BeCdGe2Bi4 (I-4)
functional: SevenNet-0 (machine-learned potential)
elastic constant C44: 6.32 GPa
Voigt-Reuss-Hill Poisson ratio ν_VRH: 0.424
isotropic aggregate V_P: 2.501 km s⁻¹
polycrystalline shear wave velocity: 0.910 km s⁻¹
Θ_D (elastic): 96.20 K

SrAl2O4 (Pnma)
functional: PBEsol
remark: without LO-TO splitting
ω_max(Γ): 749 cm^-1

ZnVGe (P4/nmm)
functional: r2SCAN
cell volume per atom: 14.9 Å3/atom

MgHfN2 (I41/amd)
functional: HSE06
cell volume per atom: 11.0 Å3/atom

BaBS3 (P1, triclinic)
functional: r2SCAN0
calculated smallest direct gap: 3.407 eV

HgMnS2 (P3m1, trigonal)
functional: LDA
E_f: -0.23 eV per atom

SnCu4 (I4/m, tetragonal), (001) biaxial strain, ε = +0.8%
functional: HSE06
remark: without LO-TO splitting
ω_max(Γ): 188 cm^-1

SnSrBa2O (P4/mmm, tetragonal)
functional: HSE06
calculated band-gap energy: 0.00 eV

Al3Rh2Nb (P4/mmm, tetragonal)
functional: optB86b-vdW
cell volume per atom: 14.4 Å3/atom

ScZrSnC (P-6m2)
functional: r2SCAN+SOC
cell volume per atom: 18.1 Å3/atom

Ag3O (P-31m, trigonal)
functional: optB88-vdW
cell volume per atom: 15.8 Å3/atom
expt.: volume 15.16 Å³/atom (diffraction)

Pb5SnS6 (P-3m1)
functional: PBEsol
cell volume per atom: 25.3 Å3/atom

TaGaSrO5 (C2/c, monoclinic)
functional: LDA
electron effective mass m*: 0.67 mₑ

Al3RhHf2 (R-3m, rhombohedral)
functional: SCAN
cell volume per atom: 16.4 Å3/atom

zinc molybdate (I4_1/a, tetragonal), at 4 GPa
functional: PET-OMat-S (machine-learned potential)
cell volume per atom: 11.3 Å3/atom
expt.: ZnMoO4 (P-1) at ambient pressure: volume 14.27 Å³/atom (diffraction)

Pt4Si3Ge5 (P-43m, cubic)
functional: optB88-vdW
remark: doubtful
mixing enthalpy with respect to Fm-3m PtSi2 and Fm-3m PtGe2: 28.94 meV atom⁻¹

AlGaBaSe4 (P4/nbm, tetragonal), (001) biaxial strain, ε = +0.75%
functional: HSE06
calculated smallest direct gap: 3.172 eV
strain energy: 0.562 meV atom⁻¹
mean in-plane normal stress in the tension-positive convention: 0.404 GPa

Pb6SiO8 (F-43m, cubic)
functional: PBEsol
calculated band-gap energy: 2.10 eV

SnCu4Co (F-43m, cubic)
functional: WC
remark: not the ground state; doubtful: it includes the strain energy of another functional's geometry
E_f: 0.17 eV per atom

SnSi2 (C2/m), on the lattice of GeSi2
functional: PBEsol
DOS near E_F (about ±0.2 eV): 0.042 states/eV per atom

Ca3Al2As4 (C2/c), -1.2% biaxial strain in the (010) plane
functional: PBEsol
remark: without LO-TO splitting
ω_max(Γ): 369 cm^-1

TaRuCo (P63/mmc)
functional: HSE06
lowest Γ-point phonon frequency excluding acoustic modes (imaginary reported as negative): 96.86 cm^-1

Ca3SbBr3 (Pm-3m, cubic)
functional: r2SCAN
cell volume per atom: 32.4 Å3/atom

Zn2Pt2YSr (P-3m1, trigonal)
functional: HSE06
remark: without LO-TO splitting
ω_max(Γ): 200 cm^-1

GaSc2YC (P4/mmm, tetragonal)
functional: r2SCAN
cell volume per atom: 19.5 Å3/atom

PtTa (Cmcm, orthorhombic)
functional: LDA
remark: doubtful: it includes the strain energy of another functional's geometry
E_f: -0.56 eV per atom

NiNO2F6 (Cmmm), at 1.5 GPa
functional: r2SCAN+D3(BJ)
net spin moment: 0.10 μB/atom

hafnium dioxide (P-3m1, trigonal)
functional: rev-vdW-DF2
calculated smallest direct gap: 4.889 eV
expt.: HfO2 (monoclinic, P21/c): smallest direct gap 5.61 eV (powder, 300 K, diffuse reflectance)

Pb2Si3Ge5 (R3m, rhombohedral)
functional: HSE06
calculated band-gap energy: 0.00 eV

AgLaBaS3 (Cmcm, orthorhombic), uniaxial [001] strain of -3%
functional: PBEsol
remark: without LO-TO splitting
ω_max(Γ): 291 cm^-1

HgPdS2 (P3m1, trigonal)
functional: PBEsol
density ρ: 7.755 g/cc
average distance from each atom to its closest neighbor: 2.458 angstrom
length of lattice vector a: 3.573 angstrom
⟨d⟩ from the Pd site to its 6 NNs: 2.406 angstrom

Mg2STe (P3m1)
functional: GAM
cell volume per atom: 28.8 Å3/atom